Computed values

monoclinic MgK2GeSeS3 (space group Cm); MS-B86bl; hole mass (harmonic mean over directions): 1.036 m_e; energy of mixing from K2MgGeSe4 and K2MgGeS4 in the I-42m structure: 2.625 meV/atom
orthorhombic AlCuPtIr (space group Pmmm); hybrid DFT (HSE06); transverse speed of sound in a polycrystal: 2.426 km/s; elastic Debye temperature: 341.2 K
orthorhombic Al4ScP3Se3 (space group Pmm2); GW (G0W0@HSE06); theoretical smallest direct gap: 1.805 eV
orthorhombic Cu2GeS2Te (space group Imm2), uniaxially strained by -2% along [010]; SevenNet-l3i5 (machine-learned potential); energy relative to the unstrained cell: 1.742 meV/atom; uniaxial stress, positive in tension: -1.302 GPa
trigonal MgGeSe2 (space group P-3m1); CAM-B3LYP; theoretical band gap: 3.70 eV
Cr3Al (space group Fm-3m); SevenNet-l3i5 (machine-learned potential); volume: 12.8 Å³/atom
BaCaMg (space group I4mm), +2% biaxial strain in the (110) plane; WC (remark: doubtful: it relaxed to a cell whose proportions differ from the given one's by over 8%); density of states within about 0.2 eV of the Fermi level: 0.893 states/eV per atom; mean Fermi velocity: 3.723 10⁵ m/s; energy relative to the unstrained cell: 4.068 meV/atom; mean in-plane stress, positive in tension: 0.849 GPa
tetragonal GeS2 (space group I-42d); DFT (PBEsol); volume: 23.4 Å³/atom; vs experiment: volume = 22.88 Å³/atom (diffraction)
triclinic GaAlIn2Te2Se2 (space group P1); MS0; theoretical band gap: 0.67 eV
orthorhombic Rh2Ti (space group Cmmm), (001)-plane biaxial strain: +0.5%; DFT (PBEsol); lowest optical phonon at the zone centre (negative if imaginary): 107.3 cm⁻¹
rhombohedral In2GaNaCl6 (space group R-3); hybrid DFT (HSE06); theoretical band gap: 3.39 eV
TiMoPtAl3 (space group Amm2); PBEsol+DMFT; theoretical band gap: 0.00 eV
Mg4SSe2Te (space group P-4m2); mBEEF; volume: 26.9 Å³/atom
tetragonal TaMgSb (space group P4/nmm), at the lattice parameters of MgHfSb; DFT-LDA; density of states within about 0.2 eV of the Fermi level: 0.815 states/eV per atom
tetragonal MoNa2OBr5 (space group I4mm); PBEsol+DMFT (remark: not the ground state); largest lasting moment of a d shell in the paramagnet: 0.965 μB; largest instantaneous moment of a d shell: 1.776 μB
tetragonal Se (space group P42/mnm); rVV10 (remark: doubtful; without LO-TO splitting); top optical phonon: 344 cm-1; vs experiment: Se (trigonal, P3121): highest zone-centre phonon = 237 cm⁻¹ (A1 Raman)